formula  symmetry  case  functional  remark  computed electronic band gap [eV]  measured
rhombohedral NaInO$_2$  R$\bar{3}$m  with r2SCAN cell and atomic positions  PBE0  -  4.30  band gap 3.9 eV (powder)
orthorhombic Cs$_2$HgSe$_2$  Pbam  -  PBE0  -  3.46  optical gap 3.0 eV (at an unstated temperature, by diffuse reflectance, on a powder)
monoclinic Ba$_2$B$_6$O$_9$(OH)$_4$  P2$_1$  with r2SCAN cell and atomic positions  HISS  -  8.19  -
HgIn2Te4  I-42m  -  HSE06, corrected for spin-orbit coupling  -  0.91  band gap 0.9 eV (defect stannite, single crystal, 300 K, direct, E perpendicular to c, electroreflectance)
monoclinic Ca$_4$PrO(BO$_3$)$_3$  Cm  -  HSEsol  4f levels left out  6.02  -
Cs2CdSn3Se8  P212121  on the r2SCAN+rVV10 structure  r²SCAN0  -  2.88  band gap 2.16 eV (orthorhombic)
columbite CaNb$_2$O$_6$  -  -  revPBE+D3  -  3.81  -
pyrite-type NiS2  Pa-3  -  r²SCAN0  -  3.93  band gap 0.27 eV
B2 CsCl  -  based on the r²SCAN-rVV10 crystal structure  B3LYP  -  7.04  band gap 8.3 eV
grossite CaAl$_4$O$_7$  -  -  B3LYP  -  6.09  -
Al2Mo3O12  P21/c  -  HSEsol  -  5.47  -
antifluorite Mg$_2$Pb  -  -  DFT (PBE)  -  0.00  -
orthorhombic Sb$_2$S$_3$  -  based on the r²SCAN-rVV10 crystal structure  HISS  -  2.06  band gap 1.7 eV (0 K)
NiAs-type NiS  -  -  RPBE  -  0.00  band gap 0.15 eV (hexagonal NiAs-type, low-temperature phase, single crystal, optical reflectivity)
tetragonal AgGaTe$_2$  I$\bar{4}$2d  -  HSE06 hybrid DFT  -  1.19  band gap 1.32 eV (chalcopyrite, 298 K, direct)
cubic HgF$_2$  Fm$\bar{3}$m  -  BEEF-vdW  -  1.13  -